| Compound | Space group | Case | Theory | Result | experiment |
|---|---|---|---|---|---|
| Sr2BiTaO6 | P4/mmm | at 12 GPa | DFT-PBE | unit-cell edge length a 4.164 angstrom; length of lattice vector c 8.318 angstrom; volumetric mass density 7.612 g cm⁻³; mean nearest-neighbor separation 2.199 angstrom; shortest Bi–X distance (X in the first shell) 2.082 angstrom; longest Bi–neighbour distance in the first coordination sphere 2.250 angstrom | - |
| SnSi4Ge5 | I-4m2 | -1.5% biaxial strain in the (001) plane | DFT-PBE | unit-cell edge length a 3.979 angstrom; length of lattice vector c 28.91 angstrom; volumetric mass density 4.312 g cm⁻³; mean nearest-neighbor separation 2.441 angstrom; shortest Sn–X distance (X in the first shell) 2.603 angstrom; longest Sn–neighbour distance in the first coordination sphere 2.603 angstrom | - |
| cadmium zinc tungsten oxide CdZnW$_2$O$_8$ | P2, monoclinic | (100) biaxial strain, ε = +1.5% | DFT-PBEsol | unit-cell edge length a 4.763 angstrom; b-axis length 5.930 angstrom; length of lattice vector c 5.080 angstrom; volumetric mass density 7.796 g cm⁻³; mean nearest-neighbor separation 1.899 angstrom; shortest O–X distance (X in the first shell) 1.798 angstrom | - |
| Ga3PSb2 | P3m1 | +3% uniaxial strain along [11-20] | DFT-PBEsol | unit-cell edge length a 4.170 angstrom; length of lattice vector c 10.18 angstrom; volumetric mass density 5.143 g cm⁻³; mean nearest-neighbor separation 2.498 angstrom; shortest Sb–X distance (X in the first shell) 2.595 angstrom; longest Sb–neighbour distance in the first coordination sphere 2.652 angstrom | - |
| orthorhombic calcium dichloride | Pnnm, orthorhombic | - | DFT-PBEsol | unit-cell edge length a 6.175 angstrom; b-axis length 6.413 angstrom; length of lattice vector c 4.119 angstrom; volumetric mass density 2.260 g cm⁻³; mean nearest-neighbor separation 2.715 angstrom; shortest Cl–X distance (X in the first shell) 2.715 angstrom | a = 6.261, b = 6.429, c = 4.167 Å (298 K, X-ray powder diffraction, on the paper's own axes), density 2.15 g/cm³ (hydrophilite) |
| tin germanide SnGe$_2$ | P-6m2, hexagonal | (0001) biaxial strain, ε = +1% | DFT-PBE | unit-cell edge length a 4.315 angstrom; length of lattice vector c 21.08 angstrom; volumetric mass density 5.158 g cm⁻³; mean nearest-neighbor separation 2.579 angstrom; shortest Ge–X distance (X in the first shell) 2.506 angstrom; longest Ge–neighbour distance in the first coordination sphere 2.706 angstrom | - |
| orthorhombic barium dihydride | - | [100] axis strained uniaxially by +1.2% | DFT-PBEsol | unit-cell edge length a 6.712 angstrom; b-axis length 4.097 angstrom; length of lattice vector c 7.687 angstrom; volumetric mass density 4.379 g cm⁻³; mean nearest-neighbor separation 2.627 angstrom; shortest Ba–X distance (X in the first shell) 2.552 angstrom | BaH2 (Pnma): a = 6.81, b = 4.168, c = 7.87 Å (powder X-ray diffraction, on the paper's own axes); unstrained BaH2 (distorted PbCl2 type, Pnma): density 4.15 g/cm³ |
| tin(II) selenide | - | nanosheet | DFT-PBE | unit-cell edge length a 4.284 angstrom; b-axis length 4.389 angstrom; mean nearest-neighbor separation 2.723 angstrom; height difference Δz between the highest and lowest atoms 2.746 angstrom; shortest Sn–X distance (X in the first shell) 2.723 angstrom; longest Sn–neighbour distance in the first coordination sphere 3.234 angstrom | - |